Simulation summary

crystal & space group & functional & volume [Å³ per atom] & lab value \\
\hline
thallium hexafluoroaluminate & I4/mmm & DFT-r2SCAN & 18 & - \\
cupric oxide & P6₄22 & DFT-r2SCAN & 10 & CuO (C2/c): volume = 10.13 Å³/atom (diffraction) \\
Ag₂WTe₄ & I4̄2m & r2SCAN+rVV10 & 31 & - \\
Zr₂NF₂ & P3̄m1 & r2SCAN+rVV10 & 13 & - \\